{"formula": "BeSO4", "sg": "F-43m, No. 216", "xc": "r2SCAN+rVV10", "effective mass of electrons [mₑ]": 0.69}
{"formula": "tetragonal GeO2", "case": "+2.4% biaxial strain in the (001) plane", "xc": "PBE", "lowest q = 0 optical phonon frequency ν_opt (minus sign if imaginary) [cm-1]": 160.7}
{"formula": "Mg3Zn4O7", "sg": "R3m, No. 160", "xc": "PBE+D3", "remark": "doubtful: it includes the strain energy of another functional's geometry", "E_form [eV/atom]": -1.9}
{"formula": "LiGaS2", "sg": "Cm, No. 8", "xc": "PBEsol", "relative energy vs. Pna21 ordering [meV atom⁻¹]": 125.5}
{"formula": "zinc-blende ZnSe", "sg": "F-43m, No. 216", "xc": "LDA", "average volume per atom [Å^3/atom]": 22, "measured": "volume 22.76 Å³/atom (diffraction)"}
{"formula": "GeC5Si2", "sg": "Cm, No. 8", "case": "+1% uniaxial strain along [100]", "xc": "revPBE", "theoretical Eg (direct) [eV]": 1.726}
{"formula": "monoclinic ZrO2", "case": "+1% uniaxial strain along [010]", "xc": "PBEsol", "total energy per atom referenced to zero strain [meV atom⁻¹]": 0.827, "applied uniaxial stress (σ > 0 for tension) [GPa]": 2.474}
{"formula": "BaSnGe3O9", "sg": "P-6c2, No. 188", "case": "at 8 GPa", "xc": "WC", "theoretical VBM–CBM gap [eV]": 3.3}